DFT results

We ran r2SCAN+rVV10 on Mo4TiSSe9 (space group P3m1) and found that its D(E) averaged from about 0.4 eV below to about 0.4 eV above EF is 0.498 states/eV per atom, its G_Hill is 29.52 GPa, its Young's modulus E in the Hill approximation is 72.32 GPa, its elastic stiffness c11 is 146.7 GPa, its elastic stiffness c12 is 9.92 GPa and its elastic stiffness c13 is 24.97 GPa. When C50H60N4S2 (space group P-1) is calculated with r2SCAN+D3(BJ), the maximum first-shell bond length around nitrogen is 1.160 angstrom. We ran DFT-HSE06 on Mo3Cr5 (space group P4/mmm) and found that its D(E) averaged from about 0.2 eV below to about 0.2 eV above EF is 0.326 states/eV per atom. When Ru6CoAu (space group Pm-3) (on the lattice of Ru6CoCu) is calculated with PBEsol+DMFT, the largest lasting magnetic moment of any d shell in the paramagnetic regime is 0.622 Bohr magnetons, the max. instantaneous d moment is 1.612 Bohr magnetons and the mass enhancement m*/m is 1.459. When Hg3S2Se (space group P63mc) is calculated with PET-OMat-S+D3(BJ) (machine-learned potential), the volume per atom is 27.1 Å3/atom. We ran DFT-HSE06 on TiNb2Ru4Al (space group R-3m) and found that its volume per atom is 14.6 Å3/atom. We ran MACE-MPA-0 (machine-learned potential) on Fe4CoNi15 (space group P4/mmm) (at 12 GPa) and found that its volume per atom is 10.6 Å3/atom. When AgCuAl2Se4 (space group Pmm2) is calculated with WC (remark: doubtful: it includes the strain energy of another functional's geometry), the energy relative to the I-42m ordering is -0.685 meV atom⁻¹. When Sr4Au3Sb (space group I4/mmm) is calculated with DFT-PBEsol, the D(E) averaged from about 0.2 eV below to about 0.2 eV above EF is 0.545 states/eV per atom, the G_Hill is 21.74 GPa, the Young's modulus E in the Hill approximation is 56.00 GPa, the elastic stiffness c11 is 70.51 GPa, the elastic stiffness c12 is 31.95 GPa and the elastic stiffness c13 is 29.61 GPa. We ran PBEsol+SOC on CsYMnCl6 (space group P-31m) and found that its net magnetization is 0.56 μ_B/atom. We ran DFT-PBEsol on CuZnHgBSe4 (space group I-4) and found that its volume per atom is 20.6 Å3/atom. When calcium thioaluminate (space group I422) (-0.8% uniaxial strain along [100]) is calculated with HSEsol, the calculated E_gap is 4.42 eV. Measurements on CaAl2S4 (Fddd) find an optical gap of 4.83 eV (at 13 K, by optical absorption, on a single crystal). We ran SCAN+rVV10 on AuBi (space group Pmma) and found that its volume per atom is 24.1 Å3/atom. We ran r2SCAN+SOC on TiSe (space group P63/mmc) (on the lattice of TiPo) and found that its D(E) averaged from about 0.2 eV below to about 0.2 eV above EF is 1.196 states/eV per atom and its average band velocity magnitude at EF is 1.708 10⁵ m/s. When V3SnO8 (space group P2) is calculated with DFT-r2SCAN, the reflectance at 589 nm is 14.68 %, the optical constant n at 589 nm is 2.238, the extinction coefficient at 589 nm is 0.092 and the optical constant n at 193 nm is 2.153. We ran DFT-PBEsol on manganese fluorotitanate (space group R-3) (remark: doubtful) and found that its electron effective mass is 2.94 m_e. We ran SOGGA on Ta3Nb3W4Mo4 (space group Amm2) (Amm2 order with 67% unlike pairs) and found that its D(E) averaged from about 0.4 eV below to about 0.4 eV above EF is 0.637 states/eV per atom. When SiGe3 (space group P-4m2) is calculated with DFT-PBEsol, the volume per atom is 22.0 Å3/atom. We ran DFT-PBEsol on Hf2Co2Cu (space group P4/mbm) and found that its compression modulus is 166 GPa. We ran MACE-MPA-0+D3(BJ) (machine-learned potential) on CaAl2SnO6 (space group P-3m1) and found that its elastic stiffness c44 is 96.16 GPa and its Poisson's ratio (Hill) is 0.357. When CrRh2Te4 (space group C2/m) is calculated with DFT-HSE06, the largest on-site spin moment is 3.611 Bohr magnetons. We ran DFT-HSE06 on PdNiInSn (space group P4mm) and found that its calculated E_gap is 0.00 eV. We ran DFT-r2SCAN on BaSc2Te4O12 (space group P-1) (-1.2% uniaxial strain along [100]) and found that its E_onset (α = 10 μm⁻¹) is 4.202 eV, its reflectance at 589 nm is 11.78 %, its optical constant n at 589 nm is 2.045, its extinction coefficient at 589 nm is 0.000, its optical constant n at 193 nm is 2.265 and its extinction coefficient at 193 nm is 1.230. When Mg2ZnHgTe4 (space group Aem2) is calculated with DFT-r2SCAN, the electron effective mass is 0.15 m_e.